Formula, Space group, System, Functional, Remark, V/N [Å³ per atom], expt.
Ga₄AlBAs₄Sb₂, "Cm, monoclinic", -, SevenNet-l3i5 (machine-learned potential), -, 23.7, -
Rh₃Zn, "Imm2, orthorhombic", (100) plane strained biaxially by +1.5%, r2SCAN, -, 13.9, -
Ni₄Pt₄Cu, "I4/mmm, tetragonal", (110) plane strained biaxially by +1.5%, PBEsol, -, 12.9, -
PbSn₂Te₃, "Immm, orthorhombic", -, SevenNet-0 (machine-learned potential), -, 33.8, -
Ag₄CuNiSn₂, "Pm, monoclinic", [100] axis strained uniaxially by -0.5%, BLYP, doubtful: it relaxed to a cell whose proportions differ from the given one's by over 8%, 19.4, -
β-copper(II) pyroarsenate, -, [001] axis strained uniaxially by +1.6%, PBEsol, -, 12.5, "unstrained Cu2As2O7 (C2/c): volume = 12.40 Å³/atom (293 K, diffraction)"
η-AuSn₄, "Ccce, orthorhombic", -, r2SCAN, -, 25.5, AuSn4 (Aea2): volume = 24.84 Å³/atom (diffraction)
hcp argon, "P6₃/mmc, hexagonal", -, HSE06+D3, -, 42.4, -
BaAg₂SnSe₃Te, "P1, triclinic", (001) plane strained biaxially by -2%, SevenNet-0 (machine-learned potential), -, 30.0, -
FePt₂, "I4₁/amd, tetragonal", ferromagnetic configuration, HSE12s, -, 14.8, -
TaHf₇N₄, "P3m1, trigonal", (0001) plane strained biaxially by +1.6%, r2SCAN, -, 15.5, -
Ni₅Ag₂Sb, "I4/mmm, tetragonal", -, PBEsol, -, 12.9, -
ordered Hf₀.₅Ti₀.₅GeO₄, "I4̄, tetragonal", (001) plane strained biaxially by -1.6%, WC, -, 9.7, -
Ga₅NSb₄, "Imm2, orthorhombic", -, PET-OMat-S (machine-learned potential), -, 25.5, -
C54 TiGe2, Fddd, -, rVV10+SOC, -, 16.6, volume = 15.97 Å³/atom (diffraction)
Ta2Nb2MoP5, P-6m2, -1.5% uniaxial strain along [11-20], PET-OMat-S (machine-learned potential), -, 15.6, -